First-principles data

crystal	symmetry	case	method	remark	result	expt.
AgRhS$_2$ (silver rhodium sulfide)	R-3m, No. 166	-	HSE06 + spin-orbit coupling	-	intrinsic conductivity normalised by the relaxation time τ at 900 K 0.0012 ×10¹⁸ per Ω m s	-
Ba$_2$CrTaO$_6$ (barium chromium tantalum oxide)	Fm-3m, No. 225	at 600 kelvin	r2SCAN+U	-	phonon frequency below which 50% of the heat is carried 79 1/cm; phonon frequency below which 90% of the heat is carried 305 1/cm	-
chalcopyrite CuInTe$_2$	-	hole carriers	r2SCAN + spin-orbit coupling	The undoped crystal's own electrons and holes change the coefficient by 10 μV/K or more up to 10¹⁸ per cm³ at 600 K and up to 10¹⁹ at 900 K, and the second set's often at heavier doping and lower temperature too. Those values, of which some even have their sign reversed, hang on the gap, and on giving electrons and holes the same relaxation time. r2SCAN usually makes a gap too narrow. HSE06 gives these bands a gap of 0.80 eV	maximum PF/τ at 600 K with a Seebeck coefficient of at least 100 μV/K in magnitude 16 ×10¹⁰ W/(m K² s); maximum PF/τ at 900 K with a Seebeck coefficient of at least 100 μV/K in magnitude 37 ×10¹⁰ W/(m K² s)	-
CrB-type SrSi	-	-	r2SCAN	-	dimensionless electron–phonon coupling (EPC) strength λ 0.18; percentage of the electron-phonon coupling constant λ from the three lowest branches 17 %; superconducting critical temperature T$_c$ 0.00 K; anisotropic superconducting transition temperature 0.00 K; phonon-enhanced Sommerfeld coefficient 1.5 mJ/(K² mol of formula units); DOS at E$_F$ summed over both spin channels 0.28 per eV per atom	-
Sr3MgGe2O8	C2/c	at 300 K	r2SCAN	-	κ$_L$ along a 1.6 W/(m·K); lattice thermal conductivity κ$_l$ in the b direction 1.4 W/(m·K); c-axis lattice thermal conductivity 1.7 W/(m·K)	-
CsVOF$_3$	Pbam, No. 55	-	r2SCAN+U	-	root-mean-square displacement of Cs along one axis at 298 K 0.144 Å; root-mean-square displacement of V along one axis at 298 K 0.099 Å; root-mean-square displacement of O along one axis at 298 K 0.155 Å; root-mean-square displacement of F along one axis at 298 K 0.139 Å	-
SrPt$_4$As$_6$ (strontium platinum arsenide)	C2/c, No. 15	CB electrons	HSE06 + spin-orbit coupling	-	max. power factor/τ (T = 300 K) 5.3 ×10¹⁰ W/(m K² s); max. power factor/τ (T = 600 K) 14 ×10¹⁰ W/(m K² s); max. power factor/τ (T = 900 K) 25 ×10¹⁰ W/(m K² s)	-
BaSn3	P63/mmc	-	r2SCAN	-	electrical resistivity along the a axis at 300 K 110 μΩ·cm; c-axis resistivity at 300 K 19 μΩ·cm	resistivity 200 μΩ cm (single crystal, 300 K, four-probe)